Computed values

ThRh3 (Pm-3m) by vdW-DF-cx => volume 17.0 Å³ per atom; vs experimental value: volume 18.17 Å³/atom (diffraction)
NaGe3P3 (Pmc21) by LAK => volume 23.4 Å³ per atom; vs experimental value: volume 22.51 Å³/atom (93 K, diffraction)
Tl2SnS3 (C2/m) by vdW-DF2 => lattice constant a 24.011 Å, lattice constant b 4.053 Å, lattice constant c 7.737 Å, cell angle β 91.88 degrees
hexagonal barium manganese trioxide (P63mc, hexagonal), using the r2SCAN+U-optimized structure by hybrid DFT (HSE06) => theoretical band gap 3.88 eV
orthorhombic MgTe2O5 (Pbcn, orthorhombic) by DFT (PBE) => electronic permittivity 4.46
monoclinic YCd4O(BO3)3 (Cm, monoclinic) by RPBE => formation energy -1.89 eV per atom
tetragonal spinel LiZnNbO4 (P4322) by PBE0 => static dielectric constant 16.2; vs experimental value: static permittivity 15.6 (powder, microwave dielectric measurement)
monoclinic molybdenum(IV) oxide (P21/c, monoclinic) by r2SCAN+D4 => volume 10.9 Å³ per atom; vs experimental value: volume 10.96 Å³/atom (diffraction)
orthorhombic Y-124 (Cmmm, orthorhombic) by DFT-LDA => theoretical band gap 0.00 eV
alpha-K2Hg3Sn2S8 by DFT (r2SCAN) => theoretical band gap 1.70 eV; vs experimental value: band gap 2.4 eV (α, orthorhombic)
CeRhAs (Pnma) by optB86b-vdW => lattice constant a 7.443 Å, lattice constant b 4.362 Å, lattice constant c 7.302 Å; vs experimental value: a = 7.535, b = 4.308, c = 7.365 Å (diffraction, on the paper's own axes)
AgVO2(IO3)2 (Pccn) by B3LYP (remark: it relaxed far from the starting structure) => volume 15.6 Å³ per atom
hcp Tm (P63/mmc) by r2SCAN0 => bulk modulus 49 GPa; vs experimental value: bulk modulus 44.5 GPa (hexagonal)
orthorhombic Ba2BiInS5 (Cmc21, orthorhombic) by DFT-LDA => volume 25.6 Å³ per atom; vs experimental value: volume 27.36 Å³/atom (293 K, diffraction)
monoclinic tungsten(IV) chloride (C2/m, monoclinic) by MS2 => theoretical least direct gap 0.44 eV
cubic trieuropium tetrasulfide (I-43d, cubic) by revPBE => spin moment of Eu 6.46 μB
MnP-type palladium monogermanide (Pnma, orthorhombic) by r2SCANh => formation energy -0.46 eV per atom
AlB2-type chromium diboride (P6/mmm, hexagonal) by PBE0 => Debye temperature 1060 K; vs experimental value: Debye temperature 726 K
tetragonal Na2Ti2Sb2O (I4/mmm, tetragonal) by optB88-vdW => magnetic moment 0.06 μB per atom
α-anhydrous beryllium sulfate by DFT (PBE) => lattice constant a 4.606 Å, lattice constant c 6.976 Å; vs experimental value: a = 4.49, c = 6.9 Å (diffraction)
perovskite YTiO3 (Pnma, orthorhombic) by BEEF-vdW => bulk modulus 175 GPa; vs experimental value: bulk modulus 163 GPa (orthorhombic perovskite (GdFeO3 type), 295 K, synchrotron powder XRD in diamond-anvil cell)
KZn4(BO3)3 (P2/c), on the r2SCAN structure by hybrid DFT (HSE06) => theoretical band gap 4.74 eV
KCu3S2 (C2/m) by rVV10 => theoretical least direct gap 0.44 eV; vs experimental value: band gap 1.46 eV (powder, UV-vis absorption)
tetragonal Th3Si2 (P4/mbm, tetragonal) by DFT (PBE) => magnetic moment 0.00 μB per atom